Computed values

- B2 MnPd in Pm-3m, -3% biaxial strain in the (111) plane: PBEsol (remark: not the ground state) V/N 13.9 Å³/atom [observed: unstrained MnPd (Pm-3m): volume 15.63 Å³/atom (diffraction)]
- orthorhombic NiNbSi3 in Cmmm, uniaxially strained by -0.8% along [001]: HSE06 V/N 14.0 Å³/atom
- CsZnP in P-6m2, -0.8% uniaxial strain along [1-100]: r2SCAN0+SOC V/N 28.1 Å³/atom
- trigonal Ga2Au3PdCa2 in P3m1: HSEsol+SOC V/N 19.7 Å³/atom
- hexagonal CuBi3SiSe7 in P63: PBEsol V/N 24.5 Å³/atom
- tetragonal NbHfPb2O6 in P4/mmm: PBEsol V/N 13.5 Å³/atom
- trigonal Ga2Mg2Te2Se3 in P-3m1: r2SCAN+D3(BJ) V/N 25.3 Å³/atom
- tetragonal Ag5ZrLu4 in P4/mmm: r2SCAN+SOC V/N 21.6 Å³/atom